Computed values

tin molybdenum selenide SnMoSe4 (C2/m) by DFT-LDA → volume 22.8 A^3/atom
trigonal barium silicide, -1.5% (11-20) biaxial strain by DFT (r2SCAN) → volume 24.9 A^3/atom; vs experimental value: unstrained BaSi2 (P-3m1): volume = 25.20 Å³/atom (diffraction)
hafnium nickel oxide Hf3NiO (Cmcm) by PBEsol+DMFT → largest long-lived d-shell local moment in the paramagnetic state 0.042 μ_B, max. d-shell μ_inst 1.064 μ_B, m*/m_band 1.051
barium silver tin selenide BaAg2SnSe4 (I-4) by DFT (r2SCAN) → mass density 5.812 g cm⁻³, average nearest-neighbour interatomic distance 2.702 Å; vs experimental value: BaAg2SnSe4 (orthorhombic, I222): density = 5.88 g/cm³ (X-ray density)
HfTiV2Se2Te6 (P1), lattice parameters set to HfTiZr2Se2Te6 values by r2SCAN+D3(BJ)-ATM → net magnetization 0.23 Bohr magnetons per atom
Pd-Pt-Al compound Pd2Pt2Al (I4/mmm) by HSE03 → calculated electronic band gap 0.00 eV
C2H7N3O2 (P-1) by MACE-MPA-0+D3(BJ) (machine-learned potential) → volume 8.7 A^3/atom; vs experimental value: volume = 7.98 Å³/atom (293 K, diffraction)
6H-carborundum, under +3.6% shear between [11-20] and [1-100] by DFT (PBEsol) → hole conductivity effective mass (directional harmonic mean) 0.655 m0, E(ε) − E(0) 7.925 meV/atom, shear stress τ 6.767 GPa; vs experimental value: SiC (6H, P63mc): hole mass = 1 m_e (p-type, Hall measurements)
ruthenium palladium nickel silicide RuPd2NiSi4 (Pm), under uniaxial strain of -0.5% in the [010] direction by DFT (r2SCAN) → longest Ru–X distance (X = first-shell neighbor) 2.512 Å, avg. transverse strain εT 0.157 %
tantalum tungsten titanium carbide Ta3WTi2C6 (P-3m1), under uniaxial strain of -1% in the [11-20] direction by vdW-DF3-opt1 → volume 10.5 A^3/atom
Hf2VSe4Te2 (P3m1) by rev-vdW-DF2 → formation energy -0.87 eV atom⁻¹
cobalt oxide Co5O8 (F-43m) by r2SCAN+rVV10 → near-Fermi-level density of states (DOS, window half-width ≈ 0.4 eV) 0.737 states/eV per atom, spin polarisation in the vicinity of the Fermi level -60.78 %, maximum spin magnetic moment on a single atom 2.713 μ_B